With r2SCAN+rVV10, we obtain for zinc-blende InSb (F-43m) a C33 of 65.4 GPa, a C44 of 29.7 GPa and a C66 of 29.7 GPa. Experiment gives InSb (F-43m) a C44 of 30 GPa (cubic, single crystal, 298 K, adiabatic).
Calculations on rutile MgF2 (P4_2/mnm, no. 136) with revTPSS yield a C33 of 196 GPa, a C44 of 53.1 GPa and a C66 of 93.1 GPa. Experiment gives MgF2 (P42/mnm) a C33 of 205.3 GPa (298 K, ultrasonic pulse superposition), a C44 of 55.2 GPa (single crystal, 298 K, ultrasonic pulse) and a C66 of 96 GPa (single crystal).
With optB86b-vdW, we obtain for AuIn2 (Fm-3m) a C33 of 83.6 GPa, a C44 of 19.3 GPa and a C66 of 19.3 GPa.
Calculations on C15 GdAl2 with revPBE yield a C33 of 156 GPa, a C44 of 55.9 GPa and a C66 of 55.9 GPa. In the lab, it shows a C44 of 64.61 GPa (4 K, measured elastic constants).
Calculations on CsCl-type TiNi with PBE yield a C33 of 180 GPa, a C44 of 48.7 GPa and a C66 of 48.7 GPa. In the lab, it shows a C44 of 40 GPa (B2).
Calculations on ThO2 (Fm-3m, no. 225) with MS2 yield a C33 of 375 GPa, a C44 of 78.0 GPa and a C66 of 78.0 GPa. When it is measured, the C44 is 79.7 GPa (fluorite, single crystal, 300 K, ultrasonic pulse-echo).
With BLYP, we obtain for chalcopyrite CuInTe2 a C33 of 49.5 GPa, a C44 of 24.2 GPa and a C66 of 24.7 GPa.
With HSEsol, we obtain for Ti2InC (P6_3/mmc, no. 194) a C33 of 293 GPa, a C44 of 104 GPa and a C66 of 131 GPa.
Calculations on cubic BaSnO3 (Pm-3m, no. 221) with MS2 yield a C33 of 277 GPa, a C44 of 95.1 GPa and a C66 of 95.1 GPa.
With r2SCAN+rVV10, we obtain for rock-salt PbTe (Fm-3m, no. 225) a C33 of 125 GPa, a C44 of 15.3 GPa and a C66 of 15.3 GPa. When it is measured, the C44 is 13.43 GPa (altaite, 298 K).
With optB86b-vdW, we obtain for chalcopyrite CdGeAs2 (I-42d) a C33 of 73.6 GPa, a C44 of 37.0 GPa and a C66 of 35.3 GPa. Measurements on CdGeAs2 (I-42d) find a C33 of 83.4 GPa (chalcopyrite, single crystal, 290 K, ultrasonic wave velocity), a C44 of 42.1 GPa (chalcopyrite, single crystal, 290 K, ultrasonic wave velocity) and a C66 of 42.3 GPa (single crystal).
Calculations on chalcopyrite CuGaSe2 (I-42d, no. 122) with PBEsol yield a C33 of 96.3 GPa, a C44 of 42.2 GPa and a C66 of 42.9 GPa.